First-principles data

When CrF3 (R-3c) is measured, the ordered moment is 3 μB (for Cr, 4.2 K). Calculations on CrF3 (R-3c) with r2SCAN-L yield a Cr spin moment of 2.34 μ_B.
Experiment gives MgCu2SiS4 (Pmn21) a = 7.563, b = 6.448, c = 6.179 Å (single crystal, single-crystal X-ray diffraction, on the paper's own axes). Calculations on wurtzite-stannite MgCu₂SiS₄ with revPBE+D3 yield a lattice parameter a of 7.450 angstrom, a b of 6.309 angstrom and a c-axis lattice parameter of 6.120 angstrom.